At the r2SCAN level, a two-dimensional structure of NbHfS₄ (+2% in-plane biaxial strain) shows a density of states within about 0.2 eV of the Fermi level of 0.435 states/eV per atom.
At the PBE level, hcp Pd (space group P63/mmc) (remark: doubtful) shows a density of states within about 0.2 eV of the Fermi level of 2.440 states/eV per atom.
At the RPBE level, MnSe (space group P63/mmc) (+2.4% biaxial strain in the (11-20) plane) (remark: not the ground state) shows a density of states within about 0.2 eV of the Fermi level of 0.636 states/eV per atom, a mean Fermi velocity of 4.134 10⁵ m/s, a spin polarisation near the Fermi level of 4.99 % and a largest spin moment on one atom of 3.726 μB.
According to PBE+D3, Ba₃AsBi (space group P6₃/mmc) (remark: doubtful) has a density of states within about 0.2 eV of the Fermi level of 0.044 states/eV per atom.
According to PBEsol, ZnIrP2 (space group R3m) has a density of states within about 0.2 eV of the Fermi level of 0.402 states/eV per atom and a mean Fermi velocity of 6.144 10⁵ m/s.
At the PBE level, Nb₂Ta₂TiN₅ (space group C2/m) shows a density of states within about 0.2 eV of the Fermi level of 0.362 states/eV per atom.
According to LDA, rutile VO₂ (space group P4₂/mnm) (-3.6% uniaxial deformation along [001]) has a density of states within about 0.2 eV of the Fermi level of 0.791 states/eV per atom and a largest spin moment on one atom of 0.002 μB.
At the PBE level, Ru3Ni3P4 (space group Pmm2) (+0.8% uniaxial strain along [001]) shows a density of states within about 0.2 eV of the Fermi level of 0.595 states/eV per atom, an energy relative to the unstrained cell of 1.483 meV/atom and a uniaxial stress, positive in tension of 0.891 GPa.
According to r2SCAN, GeSi₄C₄Sn (space group P3m1) has a density of states within about 0.2 eV of the Fermi level of 0.118 states/eV per atom.
At the vdW-DF2 level, CaMn2Ga2 (space group I4/mmm) shows a density of states within about 0.2 eV of the Fermi level of 0.834 states/eV per atom, a spin polarisation near the Fermi level of -54.42 % and a largest spin moment on one atom of 3.024 μB.
According to PBEsol, Li2Fe2PAs (space group P4mm) (+1% biaxial strain in the (110) plane) has a density of states within about 0.2 eV of the Fermi level of 0.569 states/eV per atom, an energy relative to the unstrained cell of 1.388 meV/atom and a mean in-plane stress, positive in tension of 1.706 GPa.
At the PBEsol level, Co₆MoTa (space group P6̄m2) (ε_biax = -0.75% in the (0001) plane) shows a density of states within about 0.2 eV of the Fermi level of 0.954 states/eV per atom, an energy relative to the unstrained cell of 2.349 meV/atom and a mean in-plane stress, positive in tension of -4.520 GPa.
At the rVV10 level, AlB2-type CaSi₂ (space group P6/mmm) shows a density of states within about 0.2 eV of the Fermi level of 0.542 states/eV per atom, a mean Fermi velocity of 6.627 10⁵ m/s and an energy relative to the R-3m structure of 110.1 meV/atom.
At the PBEsol level, MnO₂ (space group Fm3̄m) shows a density of states within about 0.2 eV of the Fermi level of 0.344 states/eV per atom, a mean Fermi velocity of 3.139 10⁵ m/s, a spin polarisation near the Fermi level of 69.07 %, a largest spin moment on one atom of 3.105 μB and an energy relative to the Fd-3m structure of 321.1 meV/atom. Measurements on MnO2 (rutile, P42/mnm) find an ordered moment of 2.34 μB (for Mn, neutron scattering).
According to PBEsol, CaCu5 (space group P6/mmm) (+1% biaxial strain in the (0001) plane) has a density of states within about 0.2 eV of the Fermi level of 0.427 states/eV per atom and a mean in-plane stress, positive in tension of 1.211 GPa.
At the PBEsol level, a sheet of Ge4S5Te2Se shows a density of states within about 0.2 eV of the Fermi level of 0.283 states/eV per atom.
At the rev-vdW-DF2 level, GaIn₂SeS₃ (space group P3m1) (+4.5% strain along the [112̄0] axis, no transverse cell relaxation) shows a density of states within about 0.2 eV of the Fermi level of 0.412 states/eV per atom, an energy relative to the unstrained cell of 7.027 meV/atom and a uniaxial stress, positive in tension of 2.158 GPa.
At the PBEsol level, SbGaP₂ (space group Pmmn) (remark: doubtful) shows a density of states within about 0.2 eV of the Fermi level of 0.336 states/eV per atom.
At the PBE level, GeV₃C₃Sn (space group Pmm2) (P = 6 GPa) shows a density of states within about 0.2 eV of the Fermi level of 0.500 states/eV per atom.
According to PBE, GaPb₄ (space group I4/mmm) (remark: doubtful: the k-mesh, or the interpolation on it, may be too coarse) has a density of states within about 0.2 eV of the Fermi level of 0.462 states/eV per atom.
According to PBE+SOC, rock-salt MnS (space group Fm3̄m) (with the lattice vectors of CdS) has a density of states within about 0.2 eV of the Fermi level of 0.281 states/eV per atom, a mean Fermi velocity of 3.359 10⁵ m/s and a largest spin moment on one atom of 4.462 μB. In the lab, unstrained MnS (α, Fm-3m) shows an ordered moment of 5 μB (for Mn, low temperature, neutron diffraction).
At the PBE level, Ru₂SrBaO₆ (space group Amm2) (+1% uniaxial deformation along [100]) shows a density of states within about 0.2 eV of the Fermi level of 0.648 states/eV per atom, a spin polarisation near the Fermi level of -5.22 %, a largest spin moment on one atom of 0.142 μB, an energy relative to the unstrained cell of 0.892 meV/atom and a uniaxial stress, positive in tension of 2.320 GPa.
At the PBE level, MnTiCa₂O₆ (space group P4/mmm) (remark: not the ground state; doubtful) shows a density of states within about 0.2 eV of the Fermi level of 0.072 states/eV per atom and a spin polarisation near the Fermi level of 73.50 %.
According to optB88-vdW, InCd₃ (space group I4/mmm) (P = 8 GPa) has a density of states within about 0.2 eV of the Fermi level of 0.308 states/eV per atom and a mean Fermi velocity of 14.67 10⁵ m/s.
According to LDA, 1T-VS2 (space group P-3m1) has a density of states within about 0.2 eV of the Fermi level of 0.815 states/eV per atom, a mean Fermi velocity of 2.795 10⁵ m/s and a largest spin moment on one atom of 0.000 μB.
At the LDA level, GaHg (space group P213) shows a density of states within about 0.2 eV of the Fermi level of 0.449 states/eV per atom.
According to LDA, GaBNP (space group P3m1) (with the lattice vectors of AlBNP) has a density of states within about 0.2 eV of the Fermi level of 0.209 states/eV per atom.
At the r2SCAN level, Ti₃Hf₂N₅ (space group C2/m) (ε_biax = -2.4% in the (001) plane) shows a density of states within about 0.2 eV of the Fermi level of 0.377 states/eV per atom.
At the PBEsol level, PtSi (space group Pm3̄m) shows a density of states within about 0.2 eV of the Fermi level of 0.327 states/eV per atom and a mean Fermi velocity of 9.716 10⁵ m/s.
At the PBEsol level, SbTiO₃ (space group P4mm) shows a density of states within about 0.2 eV of the Fermi level of 0.354 states/eV per atom, a spin polarisation near the Fermi level of 56.64 % and a largest spin moment on one atom of 0.473 μB.
According to LDA, SbAlPAs (space group R3m) has a density of states within about 0.2 eV of the Fermi level of 0.139 states/eV per atom.
At the WC level, L10 CoPt (space group P4/mmm) shows a density of states within about 0.2 eV of the Fermi level of 1.155 states/eV per atom, a mean Fermi velocity of 3.759 10⁵ m/s, a spin polarisation near the Fermi level of -64.18 % and a largest spin moment on one atom of 1.891 μB. In the lab, it shows an ordered moment of 1.7 μB (for Co, on a powder).